First-principles data

compound; space group; system; lab value; method; work function Φ [eV]
Ru4HfSrSi4; C2/m; (010) face, 4.1-Å-thick slab; -; GGA-PBEsol; 4.24
TaSTe; I-4m2; (001) surface, 10.4 Å film; -; GGA-PBEsol; 4.74
iridium oxide; -; film, in (100) orientation,, thickness ≈ 11 Å, S substituted for the outermost O; -; GGA-PBE; 5.34
Ba2IrO4; I4/mmm; (001) surface, 13.1 Å film; -; r²SCAN; 2.09
NiPdGe; Pmn21; (100) face, 7.8-Å-thick slab; -; GGA-PBE; 4.74
palladium diselenide; Pa-3; (001) face, 6.2-Å-thick slab; PdSe2 (puckered pentagonal layered, Pbca): work function = 4.88 eV (film, 20 layers, Kelvin probe force microscopy); GGA-PBEsol; 5.03
eta-Hf3N2; R-3m; (11-20) face, 6.4-Å-thick slab; -; r²SCAN; 3.24
SnTiSe4; -; ultrathin sheet; -; RPBE; 5.57
C40 tantalum disilicide; P6222; (0001) face, 13.2-Å-thick slab; TaSi2 (P6222): work function = 4.71 eV (298 K); GGA-PBEsol; 4.29
MgAg; Pm-3m; (110) surface, 11.4 Å film; -; GGA-PBE; 4.03
Ir3Sc; -; film, in (111) orientation,, thickness ≈ 9 Å, La substituted for the outermost Sc; -; r²SCAN; 2.64
MnCoSi; Pnma; (001) surface, 10.2 Å film; -; GGA-PBE; 3.93
TiGeSb; -; film, in (100) orientation,, thickness: approx. 7 Å; -; rSCAN; 4.32
Pt2LaGeSi; P4/nmm; (100) face, 6.5-Å-thick slab; -; GGA-PBE; 3.96
NiFe2Co3; Pmm2; (110) face, 4.0-Å-thick slab; -; GGA-PBEsol; 4.99
PtCoSi2; Pmc21; (010) face, 5.9-Å-thick slab; -; r²SCAN; 4.71